Simulation summary

Q: What does transition-state theory on CCSD(T)//PBE0-D3(BJ) give for the gas-phase reaction SiH3(NsBu2) → SiH(NsBu2) + H2 (remark: not checked against measurements)?
A: The log10 of the high-pressure-limit rate constant in s⁻¹ at 200 °C is -14.9, the log10 of the high-pressure-limit rate constant in s⁻¹ at 300 °C is -10.0 and the log10 of the high-pressure-limit rate constant in s⁻¹ at 400 °C is -6.5.

Q: What does optB88-vdW//rev-vdW-DF2 give for isomerization of cyclic C(CC)CCHCHCH(ads) to CCHCHCHCCC(ads) over Al/Co-terminated CoAl (110) (remark: not checked against measurements)?
A: The reaction energy with each species adsorbed separately is 0.20 eV.

Q: What does HSE06 give for a tungsten substitutional on silicon (W_Si) in sinoite (disilicon dinitride oxide) (remark: spin-orbit coupling matters here, and is left out; less sure for a partly filled d or f shell; the host's gap may be too narrow)?
A: The (+2/+1) CTL above the VBM is 1.54 eV, the (+2/+1) CTL below the CBM is 5.05 eV, the (+1/0) CTL above the VBM is 3.00 eV and the (+1/0) CTL below the CBM is 3.59 eV.

Q: What does dielectric-dependent range-separated hybrid r²SCAN give for an adatom of O on free-standing monolayer arsenene (buckled honeycomb) (remark: an unsure charge correction; such values missed their lab check)?
A: The (0/−2) CTL above the VBM is 3.19 eV, the (0/−2) CTL below the CBM is -0.11 eV and the (0/-2) charge transition level relative to the vacuum level is -3.10 eV.

Q: What does HSE06+rVV10 on r²SCAN+rVV10 geometries give for an isolated Cd atom on unsupported graphene with a 21.8° tilt GB made up of five- and seven-membered rings (remark: the same calculation in r2SCAN+rVV10 missed its lab check)?
A: The binding energy at the most stable site, relative to the free atom (positive = bound) is 0.18 eV, the energy at the top of the pass-through barrier, relative to the atom far from the sheet is 10.11 eV, the relative energy of the deepest site (zero: adatom on pristine sheet) is 0.00 eV and the E_TS for penetration vs. adatom on the pristine sheet is 10.29 eV.

Q: What does ωB97M-V//PBE0-D3(BJ) give for the gas-phase reaction Te(SiMe3)2 → Te(SiMe3) + SiMe3 (remark: spin-orbit coupling is treated only roughly)?
A: The BDE at 298 K is 289.1 kJ mol⁻¹, the Gibbs free energy of reaction at 298 K and 1 bar is 234 kJ mol⁻¹, the Gibbs free energy of reaction at 500 K and 1 bar is 195 kJ mol⁻¹ and the Gibbs free energy of reaction at 700 K and 1 bar is 157 kJ mol⁻¹.

Task: estimate the PBEsol result for wz-AlN:Mg,Zr with 16.7% Mg and 16.7% Zr as percentages of all cation sites ((0001) monodomain film, in-plane biaxial strain +2%, a single quasi-random Al32Mg8Zr8N48 configuration) (remark: the same calculation in r2SCAN+rVV10 missed its lab check).
Answer: clamped-film piezoelectric coefficient d33,f along the film normal 20.48 pm/V

Task: estimate the PBEsol result for Nb3Al2N in P4132 (r2SCAN structure).
Answer: ρ₀λ product (constant mean free path approximation) 34.8 ×10⁻¹⁶ Ω m²

Task: estimate the r²SCAN+rVV10 result for AlMe2(OiPr) adsorbed on bare Ru(0001) (coverage 0.99 per nm², intact) (remark: this method missed its lab check; counts from the monomer, though the vapour can be largely dimers; at best metastable, as a reacted form is lower in r2SCAN+rVV10).
Answer: energy of adsorption, negative when adsorption is favorable -2.57 eV

Q: What does PBEsol give for Sc-doped wurtzite GaN with Sc on 25% of cation sites ((0001) epitaxial film, -2% biaxial strain, alloy modeled by one Ga36Sc12N48 SQS, polarization reversal of 48 formula units along the lowest path found without constraints) (remark: not checked against measurements)?
A: The energy barrier for polarization reversal is 95.8 meV per formula unit.

Task: estimate the r²SCAN+rVV10 result for an N atom (bonded to O of the surface) of reacted NF3 (split into FNO (with O from the slab, with no bond to the surface), F (on Ga and Zn) and F (on Ga)) on amorphous InGaZnO4 with a surface OH density of 6.9 nm⁻² (0.86 nm⁻² coverage) (remark: one small patch, and a learned potential made the glass; the surface is metastable, as it has a lower form; other products may be lower).
Answer: distance from adsorbate N to the bonded surface O atom 1.10 Å and z coordinate relative to the highest non-hydrogen atom of the slab without adsorbate 1.8 Å

Task: estimate the ωB97M-V//ωB97X-D3(BJ) result for gaseous TiOI2 (name: diiodooxotitanium).
Answer: energy of the optimised, rearranged cation relative to the vertically ionised molecule -0.64 eV and anion relaxation energy (E_relaxed − E_neutral geometry) -0.32 eV

Task: estimate the B2GP-PLYP-D3(BJ)//ωB97X-D3(BJ) result for gaseous SeCl(NEtMe) (name: chloro(ethylmethylamido)selenium) (remark: not checked against measurements; the ion is at best metastable).
Answer: AIE 8.01 eV

Task: estimate the r²SCAN+rVV10 result for one Au atom on suspended single-layer 1H-WSe2 with two vertically aligned Se vacancies, one per face (remark: not checked against measurements).
Answer: through-plane migration barrier across the sheet from the landing site 2.31 eV

Q: What does r²SCAN give for CaPtIn in Pnma (axes b < a < c)?
A: The cell length a is 7.287 Å, the b lattice parameter is 4.400 Å and the unit-cell parameter c is 8.379 Å.
Measurements on it find a = 7.28, b = 4.372, c = 8.356 Å (diffraction, on the paper's own axes).

Q: What does r²SCAN+rVV10 give for wz-GaN:Mg,Ti with 8.33% Mg and 8.33% Ti as percentages of all cation sites ((0001)-oriented film at 0% biaxial strain, single Ga40Mg4Ti4N48 special quasirandom structure) (remark: not checked against measurements)?
A: The static dielectric constant perpendicular to c at fixed strain is 10.21 and the low-frequency dielectric constant for E ∥ c, clamped cell is 11.87.

Task: estimate the LDA result for TiO2 (structure type: anatase) (single-domain C2/m phase at 0 K, (101) thin film with +0.5% in-plane biaxial strain, axes as in undistorted anatase, strain held fixed) (remark: the same calculation in r2SCAN+rVV10 missed its lab check).
Answer: average total (electronic + ionic) dielectric constant 45.9, total (electronic + ionic) out-of-plane dielectric constant 47.4, static dielectric constant along a 51.4, static dielectric tensor component ε_bb 58.4 and c-axis static κ 27.8

Task: estimate the rev-vdW-DF2//r²SCAN+rVV10 result for the etch step (*Si)2(*SiCl)Si• + IF5(g) → (*Si)2(*SiCl)SiF + IF4(g) (the dangling bond taking F from IF5) on silicon (100)-(2×1) with a single chlorine on each dimer atom (1.18 nm^2 surface supercell) (remark: not checked against measurements; its electronic state is in doubt).
Answer: reaction energy to the adsorbed products, referenced to the separated reactants, excluding desorption -2.23 eV and desorption energy of the product molecule 0.32 eV

Q: What does r²SCAN + a Boltzmann size-effect model give for LaCu2 in P6/mmm, No. 191 (orientation-averaged, single crystal, diffuse surface scattering (p = 0)) (remark: not checked against measurements; its bulk resistivity comes from a calculation that missed its lab check)?
A: The resistivity of a 5 nm wide square wire at 295 K is 43.7 uOhm cm, the resistivity of a 10 nm wide square wire at 295 K is 31.5 uOhm cm, the resistivity of a 20 nm wide square wire at 295 K is 25.5 uOhm cm and the resistivity of a 50 nm wide square wire at 295 K is 22.1 uOhm cm.

Q: What does transition-state theory on r²SCAN+rVV10 give for HfCl4 adsorbed on a full inhibitor layer of butylphosphonic acid (bound by BuPO3H2 + OH* → PC4H10O3* + H2O; 5.6 per nm²), less one molecule per cell, on Cu2O(100) with 5.6 bridging OH per nm² (a model of copper's native oxide) (1.43 nm² cell) (remark: not checked against measurements; the adsorbed precursor has a lower state, perhaps behind a barrier; the reference layer relaxed to a lower form; with estimated vibrations)?
A: The Arrhenius parameter E_a of molecular desorption at 250 °C is 0.39 eV, the log10(ν_des / s⁻¹) for desorption of the intact molecule at 250 °C is 16.5, the log10 of the molecular desorption rate constant in s⁻¹ at 150 °C is 11.8 and the log10 of the molecular desorption rate constant in s⁻¹ at 250 °C is 12.8.

Task: estimate the RPBE//r²SCAN+rVV10 result for the reaction PH3(g) + CH3* → PH2* + CH4(g) (exchange with a surface group; the molecule's H atom bonds to the surface group's C atom, and the rest of the molecule stays on the surface) at a surface Al atom on otherwise bare AlAs(110) (H adsorbed on a neighbouring As atom, 1.36 nm² slab cell) (remark: not checked against measurements).
Answer: reactant adsorption energy (negative if bound) -0.48 eV, overall reaction energy, from separated reactants to separated products -0.57 eV, reaction energy to the adsorbed product state, referenced to the separated reactants, before desorption -0.37 eV and desorption energy E_des (gaseous product) -0.20 eV

Q: What does harmonic transition-state theory on optB88-vdW//rev-vdW-DF2 give for dissociation of adsorbed Al(CH3)2Cl2 into adsorbed Al(CH3)2Cl and an adsorbed Cl atom on Al-terminated γ-TiAl(110) (remark: the same calculation in rev-vdW-DF2 missed its lab check on barriers; no saddle was found on the path)?
A: The log₁₀ of the forward rate constant k_f (s⁻¹) at 200 °C is 4.7, the log₁₀ of the forward rate constant k_f (s⁻¹) at 300 °C is 5.9, the log₁₀ of the forward rate constant k_f (s⁻¹) at 400 °C is 6.8 and the log10 of the site-normalized backward rate constant in s⁻¹ at unit coverages, 300 °C is 7.4.

Task: estimate the ωB97M-V/SMD//B3LYP-D4 result for the third transition state in the aqueous cleavage of the Si-N bond of Si(NH2)2F-NHSiH3 (a cluster model of silicon nitride) by acid hydrolysis with H3O⁺ (2 further explicit waters, etchant at 1 mol/L, associative path; at this point: Si-O forms).
Answer: bond order (Wiberg) of the Si–N linkage to the departing fragment 0.75, q_IAO(central Si) 1.86 e, IAO charge on the leaving N -1.21 e and Wiberg bond order (WBO) of the forming silicon–oxygen bond 0.06

Task: estimate the LC-ωPBE-D3(BJ)/SMD//B3LYP-D4 result for the aqueous cleavage of the Si-O bond of Si(OH)2-O in the ring Si(OH)2O(SiH2O)3 (a cluster model of SiO2) by acid hydrolysis with H3O⁺ (explicit solvation by 3 further H2O, 1 mol dm⁻³ etchant, by an associative mechanism) (remark: this method missed its lab check; probably too high, as the hydronium must stay beside the bond).
Answer: overall free-energy barrier ΔG‡ (25 °C, largest climb from the reactants or any earlier minimum) 87.8 kJ mol⁻¹ and log10 of the Eyring rate constant per bond (s⁻¹) at 25 °C and 1 M etchant -2.6

Q: What does transition-state theory on rev-vdW-DF2//r²SCAN+rVV10 give for the ligand transfer F* + SiCl4 → Cl* + SiFCl3, which hands Cl to a top La atom (originally bonded to 9 F; already with 1 Cl in place of as many F) on (0001)-oriented LaF3 surface (1.33 nm^2 surface supercell) (remark: r2SCAN+rVV10 missed its lab check on barriers; other bonds change too; the barrier may be largely the molecule's release from another site)?
A: The log10(rate/s⁻¹) per free site, from the gas at 1 Torr and 150 °C is 0.1, the log10(rate/s⁻¹) per free site, from the gas at 1 Torr and 250 °C is 0.3, the log10(rate/s⁻¹) per free site, from the gas at 1 Torr and 350 °C is 0.5, the common logarithm of the elementary-step rate constant in s⁻¹ at 150 °C, referenced to the adsorbed state is 6.0, the common logarithm of the elementary-step rate constant in s⁻¹ at 250 °C, referenced to the adsorbed state is 7.1 and the common logarithm of the elementary-step rate constant in s⁻¹ at 350 °C, referenced to the adsorbed state is 7.9.

Task: estimate the transition-state theory on HSE06-D3(BJ)//r²SCAN+rVV10 result for (dimethylamino)dimethyl(3,3,3-trifluoropropyl)silane adsorbed on OH-terminated amorphous SiO2 (4.1 OH nm⁻²) (in-plane cell area 1.45 nm², pressure of the gas 10 Pa) (remark: not checked against measurements; one patch of a glass that a learned potential made; the slab has a lower form).
Answer: lg θ_eq for molecular adsorption at 250 °C, with no reactions considered -4.2

Task: estimate the ωB97X-D3(BJ) result for gaseous AsH2(iPr) (name: isopropylarsine).
Answer: Hirshfeld charge q(As) 0.08 e, Hirshfeld charge per terminal H on the central As atom -0.03 e and isopropyl Hirshfeld charge -0.03 e

Q: What does r²SCAN+rVV10 give for polar orthorhombic (space group No. 29) Hf0.5Zr0.5O2 co-substituted with La (6.25% of cation sites) and Ce (3.12% of cation sites) plus compensating O-site vacancies (1.56% of O sites) (fully relaxed, single Zr15Hf14La2CeO63 SQS) (remark: not checked against measurements)?
A: The mean electronic dielectric constant is 4.94.

Q: What does r²SCAN + harmonic transition-state theory give for a Si dangling bond (backed by two O and one Si) near the interface of SiO2 on Si(001) (model 2) (0.9 Å into the amorphous SiO2 from interface 1, total charge 0, reaction: Si• + H2 → Si-H + H) (remark: one path at one site in one model; only H's modes are counted; no tunnelling; the same calculation in HSE06 missed its lab check)?
A: The H/D KIE for the forward step at 125 °C is 3.4 and the H/D KIE for the forward step at 400 °C is 2.5.

Q: What does harmonic transition-state theory on RPBE//rev-vdW-DF2 give for the dissociation of adsorbed CH3CH2C(O)CHCHCHCHCH into adsorbed CH3CH2C(O)CHCHCCHCH and H on Mo(110)?
A: The log₁₀ of the forward rate constant k_f (s⁻¹) at 200 °C is 9.8, the log₁₀ of the forward rate constant k_f (s⁻¹) at 300 °C is 10.5, the log₁₀ of the forward rate constant k_f (s⁻¹) at 400 °C is 10.9 and the log10 of the site-normalized backward rate constant in s⁻¹ at unit coverages, 300 °C is 6.3.

Task: estimate the HSE06 on r²SCAN+rVV10 geometries result for Si-alloyed polar Pca2₁ ZrO2 with Si on 6.25% of cation sites (epitaxially strained to the (111) plane of the polar phase at -1% biaxial strain, in its own lowest-energy orientation, single Zr30Si2O64 SQS) (remark: not checked against measurements).
Answer: energy relative to the polar o-phase (Pca2_1) film -0.1 meV per formula unit

Q: What does rev-vdW-DF2 give for the reaction Ni(Cp)* → Ni(cyclo[CCHCHCHCH])* + H* on Ni-terminated δ-Ni2Si(100) (axes b < a < c) (remark: this method puts whole depositions too far uphill)?
A: The reaction energy with each species adsorbed separately is 0.58 eV.